Simulation summary

We ran PBEsol on HSE06 bands + spin-orbit coupling on SnSi₃ (space group R3m, no. 160) (-1.6% (0001) biaxial strain) and found that its electron drift mobility at room temperature, perpendicular to the strain plane is 816.6 cm²/(V s).
We ran PBEsol on HSE06 bands + spin-orbit coupling on SiC (space group P42/mnm) (-0.8% biaxial strain in the (001) plane) (remark: doubtful) and found that its electron drift mobility at room temperature, perpendicular to the strain plane is 1279 cm²/(V s), its hole mobility at room temperature averaged over x, y and z is 365.0 cm²/(V s), its average hole drift mobility in the plane of strain at room temperature is 475.7 cm²/(V s) and its μ_h,⊥ (⊥ to strained plane, T = 300 K) is 143.7 cm²/(V s). Experiment gives SiC (4H, P63mc) an electron mobility of 1000 cm²/(V s) (298 K, undoped). Experiment gives unstrained SiC (4-layer polytype, P63mc) a hole mobility of 120 cm²/(V s) (300 K, handbook's upper value for pure samples).
We ran PBEsol on HSE06 bands + spin-orbit coupling on pseudocubic Si₃P₄ (space group P4̄3m, no. 215) (-0.75% (110) biaxial strain) and found that its electron drift mobility at room temperature, perpendicular to the strain plane is 453.2 cm²/(V s), its hole mobility at room temperature averaged over x, y and z is 182.5 cm²/(V s), its average hole drift mobility in the plane of strain at room temperature is 219.2 cm²/(V s) and its μ_h,⊥ (⊥ to strained plane, T = 300 K) is 108.9 cm²/(V s).
When InAlP₂ (space group P4̄m2, no. 115) (+0.5% (110) biaxial strain) is calculated with PBEsol on HSE06 bands + spin-orbit coupling (remark: doubtful), the electron drift mobility at room temperature, perpendicular to the strain plane is 182.0 cm²/(V s). Experiment gives Al0.5In0.5P (alloy, F-43m) an electron mobility of 400 cm²/(V s) (1e+17 carriers per cm³, 300 K, n-type, Se-doped).
We ran PBEsol on HSE06 bands + spin-orbit coupling on chalcopyrite beryllium silicon nitride (+1.5% (100) biaxial strain) and found that its electron drift mobility at room temperature, perpendicular to the strain plane is 635.8 cm²/(V s), its hole mobility at room temperature averaged over x, y and z is 90.29 cm²/(V s), its average hole drift mobility in the plane of strain at room temperature is 83.24 cm²/(V s) and its μ_h,⊥ (⊥ to strained plane, T = 300 K) is 104.4 cm²/(V s).
When GeSiC₂ (space group P4̄m2, no. 115) (+1% (001) biaxial strain) is calculated with PBEsol on HSE06 bands + spin-orbit coupling, the electron drift mobility at room temperature, perpendicular to the strain plane is 1993 cm²/(V s).
When SnSi₂ (space group I4₁/amd, no. 141) (-0.8% (110) biaxial strain) is calculated with PBEsol on HSE06 bands + spin-orbit coupling, the electron drift mobility at room temperature, perpendicular to the strain plane is 1728 cm²/(V s), the hole mobility at room temperature averaged over x, y and z is 4142 cm²/(V s), the average hole drift mobility in the plane of strain at room temperature is 4344 cm²/(V s) and the μ_h,⊥ (⊥ to strained plane, T = 300 K) is 3740 cm²/(V s).